Sb₂S₃ in #11 by SOGGA11 => theoretical bandgap energy 0.88 eV [experiment: Sb2S3 (Pnma): band gap 1.7 eV (0 K)]
CdGeSe in P3m1 by mBEEF => theoretical bandgap energy 0.00 eV
Cd4SSe3 in Pmm2 by DD-PBE0 => theoretical bandgap energy 1.63 eV
delafossite InAgO2 in R-3m by HSE06 hybrid DFT => theoretical bandgap energy 1.64 eV [experiment: band gap 2.1 eV (3-layer polytype, powder, diffuse reflectance)]
Ba2Ru2AsPF2 in Imma by vdW-DF3-opt2 => theoretical bandgap energy 0.00 eV
SrPtSn₂Ge in #107 by r²SCAN+rVV10 => theoretical bandgap energy 0.00 eV
PtNi₇ in #187, +1.2% (0001) biaxial strain by HSE06 hybrid DFT => theoretical bandgap energy 0.00 eV
Nb₃B₄ in #71, +2% (100) biaxial strain by r2SCAN meta-GGA => theoretical bandgap energy 0.00 eV [experiment: unstrained Nb3B4 (Immm): band gap 0 eV (metallic, no gap)]